Calculated properties

We ran DFT-PBEsol on Al₅CuCo in Cm (under biaxial strain of -0.5% in the (010) plane) and found that its volume is 14.0 Å³ per atom.
We ran DFT-r2SCAN on Zn₂MgTe₃ in P3m1 (under biaxial strain of -0.8% in the (112̄0) plane) and found that its volume is 30.0 Å³ per atom.
We ran MACE-MPA-0 (machine-learned potential) on Co2NiCu in R3m and found that its volume is 11.2 Å³ per atom.
We ran SevenNet-l3i5 (machine-learned potential) on Al₂GaInAs₂Sb₂ in Pm and found that its volume is 28.2 Å³ per atom.
When AlSi₂O₆ in C222 (under biaxial strain of -2% in the (001) plane) is calculated with DFT-PBEsol, the volume is 14.9 Å³ per atom.
When RuZrGe₂Si₂ in C2 is calculated with DFT-PBE, the volume is 15.8 Å³ per atom.
When SnNaP in P6₃mc is calculated with RPBE, the volume is 27.6 Å³ per atom.
When EuH₂ in Pnma (under biaxial strain of -0.75% in the (001) plane) is calculated with DFT-PBEsol, the volume is 12.3 Å³ per atom. Measurements on unstrained EuH2 (Pnma) find a volume of 14.20 Å³/atom (diffraction).